DFT results

r²SCAN gives Ca2Cu2In [Immm] a volume of 22.3 Å³/atom.
r²SCAN gives Cu3Au-type Au3Li a formation energy of -0.37 eV/atom.
PBEsol+D3(BJ) predicts that trigonal CsGeO6I [#149] (in the unit cell of RbGeO6I) (remark: without LO-TO splitting) has a highest zone-center phonon frequency of 710 cm-1.
GGA-PBEsol gives rhombohedral Al7P2Bi3Sb2 [#160] a volume of 27.6 Å³/atom.
DFT-LDA predicts that BaCaAs2 [P-6m2] (-2% uniaxial strain along [1-100]) (remark: without LO-TO splitting) has a highest zone-center phonon frequency of 230 cm-1.
Experiment gives unstrained ZnGeAs2 (I-42d) a volume of 22.40 Å³/atom (diffraction). DFT-LDA predicts that chalcopyrite ZnGeAs2 [#122] (+3.6% (110) biaxial strain) has a volume of 22.9 Å³/atom.
DFT-LDA gives CeHI2 [P63/mmc] a net magnetic moment of 0.25 μB/atom.
HSE predicts that CdPtSn2O6 [Cmmm] (at 1.5 GPa) has a volume of 12.4 Å³/atom.
LAK predicts that orthorhombic CSi5 [#44] (remark: doubtful: the gap is so narrow that the bands may be crossed or inverted) has a theoretical band gap of 0.13 eV.
HSE predicts that tetragonal MgMnO2 [#123] (remark: not the ground state) has a volume of 10.2 Å³/atom.
MACE-MPA-0 (machine-learned potential) gives tetragonal YPtAu2 [#139] a lowest optical phonon at the zone centre (negative if imaginary) of 69.89 cm⁻¹.
r²SCAN predicts that rhombohedral BeZn3Te4 [#160] (sheared by +4.5% between the [1-100] and [0001] axes) has an energy relative to the unstrained cell of 4.350 meV/atom and a shear stress of 1.155 GPa.
HSE03 gives tetragonal TaTiNb4Si4 [#83] a theoretical band gap of 0.00 eV.
GGA-PBEsol predicts that rhombohedral Ag2SnSb [#166] has a volume of 22.3 Å³/atom.
PET-MAD-S 1.6 (machine-learned potential) predicts that tetragonal Mg5ZnO6 [#123] (+2% (001) biaxial strain) has an energy relative to the unstrained cell of 7.249 meV/atom and a mean in-plane stress, positive in tension of 5.901 GPa.
GGA-PBEsol gives trigonal AlB2P3 [#156] a volume of 14.2 Å³/atom.
optPBE-vdW predicts that rhombohedral LaRhCo2 [#166] has a net magnetic moment of 0.48 μB/atom.
r2SCAN+rVV10 predicts that tetragonal PtRhAl2 [#119] has a density of states within about 0.2 eV of the Fermi level of 0.389 states/eV per atom, a mean Fermi velocity of 6.047 10⁵ m/s, a Drude plasma energy (mean over directions) of 5.575 eV, a Drude plasma energy (in the basal plane) of 5.953 eV, a Drude plasma energy (along c) of 4.731 eV and a resistivity times mean free path, ρλ (mean over directions) of 10.80 10⁻¹⁶ Ω m².
HSE predicts that monoclinic Sc4SbTe4 [#12] (under uniaxial strain of -1% in the [001] direction) has a density of states within about 0.2 eV of the Fermi level of 0.273 states/eV per atom, an energy relative to the unstrained cell of 0.537 meV/atom and a uniaxial stress, positive in tension of -0.639 GPa.
rVV10 gives trigonal Mo2TiS3Se3 [#156] a volume of 20.1 Å³/atom.
PET-MAD-S 1.6+D3(BJ) (machine-learned potential) predicts that rhombohedral Rb2K2HgP2 [#166] has a shear modulus (Hill average) of 7.22 GPa, a Young's modulus (Hill average) of 19.15 GPa, an elastic constant C11 of 29.94 GPa, an elastic constant C12 of 13.06 GPa, an elastic constant C13 of 9.85 GPa and an elastic constant C33 of 40.82 GPa.
GGA-PBEsol predicts that tetragonal Y2NbVO8 [#119] has a volume of 13.8 Å³/atom.
HSEsol+SOC predicts that cubic TaAuZn2 [#225] has a theoretical band gap of 0.00 eV.
GGA-PBEsol predicts that CoGe [Pnma] (-2% biaxial strain in the (010) plane) has a density of states within about 0.2 eV of the Fermi level of 0.839 states/eV per atom, an energy relative to the unstrained cell of 4.666 meV/atom and a mean in-plane stress, positive in tension of -2.231 GPa.
WC gives SrScAu2Ga2 [P-3m1] a density of states within about 0.2 eV of the Fermi level of 0.465 states/eV per atom.
r2SCAN+D3(BJ) gives Sr2CN2F2 [P-3m1] (remark: without LO-TO splitting) a highest zone-center phonon frequency of 2126 cm-1.
EV93 predicts that tetragonal Ti2ZrNi4Sb4 [#121] (sheared by +1.5% between the [100] and [001] axes) has a theoretical band gap of 0.75 eV.
MACE-MPA-0 (machine-learned potential) gives hexagonal K2Ag2SeTe [#187] a shear modulus (Hill average) of 12.51 GPa, a Young's modulus (Hill average) of 31.51 GPa, an elastic constant C11 of 63.99 GPa, an elastic constant C12 of 31.92 GPa, an elastic constant C13 of 6.34 GPa and an elastic constant C33 of 21.16 GPa.
GGA-PBEsol predicts that GaAlNP [R3m] has a formation energy of -0.41 eV/atom.
HISS gives MgCu2GeTe4 [I-42m] (at 2 GPa) a theoretical smallest direct gap of 1.513 eV.
When unstrained SnS (Pnma) is measured, the volume is 24.31 Å³/atom (diffraction). AM05 predicts that α-SnS (+3% (001) biaxial strain) has a volume of 24.5 Å³/atom.
LAK predicts that cubic YLaInSn [#216] (in the unit cell of CaLaInSn) has a density of states within about 0.2 eV of the Fermi level of 0.768 states/eV per atom and a mean Fermi velocity of 4.364 10⁵ m/s.